DFT results

Q: What does HSE give for Y2Ga3Al3(BO3)8 in P1?
A: The enthalpy of formation is -2.72 eV/atom.

Task: estimate the r²SCAN result for NbNi5Zn2Sb2 in I4/mmm.
Answer: D_calc 8.52 g/cm3, energy relative to the most stable decomposition products 125 meV atom⁻¹, cohesive energy (E_coh) 3.94 eV/atom and N(EF) 0.39 per eV per atom

Q: What does r²SCAN give for Ba5AuTa24O66 in C2?
A: The D_calc is 8.09 g/cm3, the energy relative to the most stable decomposition products is 24 meV atom⁻¹ and the cohesive energy (E_coh) is 7.18 eV/atom.

Task: estimate the r2SCAN+rVV10 result for ordered Hg0.25Zn0.75O in P2_1.
Answer: magnetic moment 0.00 μB per atom

Q: What does r²SCAN give for PdCu3As in P4/nmm?
A: The volume per atom is 13.4 Å³/atom.

Q: What does r2SCAN+rVV10 give for ordered Mg0.2Cd0.8O in R-3m?
A: The shear modulus of elasticity is 62 GPa and the elastic modulus is 164 GPa.

Q: What does r2SCANh give for NiThS2 in P21/c?
A: The enthalpy of formation is -1.67 eV/atom.

Task: estimate the r2SCAN+rVV10 result for Mg3Se2S in Immm.
Answer: volume per atom 19.3 Å³/atom

Q: What does HSE give for Be3Ga4AlSi3BN12 in Pc?
A: The calculated SOC-corrected band gap is 5.63 eV, the D_calc is 4.51 g/cm3 and the energy relative to the most stable decomposition products is 73 meV atom⁻¹.

Q: What does r²SCAN give for Ag2CdSiSe2S2 in C2?
A: The D_calc is 5.03 g/cm3, the energy relative to the most stable decomposition products is 33 meV atom⁻¹ and the cohesive energy (E_coh) is 3.30 eV/atom.

Q: What does r²SCAN give for HfGe2 in Immm?
A: The volume per atom is 18.1 Å³/atom.
When HfGe2 (Cmcm) is measured, the volume is 18.03 Å³/atom (diffraction).

Task: estimate the r2SCAN+rVV10 result for Tl2WO4 in C2221.
Answer: magnetic moment 0.00 μB per atom